Calculated properties

| Formula | Symmetry | Method | Result | observed |
|---|---|---|---|---|
| ordered Hg0.5Zn0.5S | P3m1, #156 | PBEsol | a 3.948 Å; lattice constant c 6.579 Å | - |
| ordered PbS0.5Se0.5 | R-3m, #166 | PBE | theoretical lowest direct bandgap 0.584 eV | PbS0.5Se0.5 (alloy, Fm-3m): band gap 0.33 eV (300 K) |